Pb₃SnBr₈ (R3̄m) | r2SCAN+rVV10 | cell volume per atom 34.9 Å3/atom
C₅H₁₁IN₂OS (P1̄) | r2SCAN+rVV10 | cell volume per atom 10.9 Å3/atom
KPbO2 (P-1) | DFT (r2SCAN) | cell volume per atom 17.7 Å3/atom; vs expt.: volume 17.58 Å³/atom (diffraction)
C₂₈H₄₆Mn (P1̄) | r2SCAN+rVV10 | cell volume per atom 7.8 Å3/atom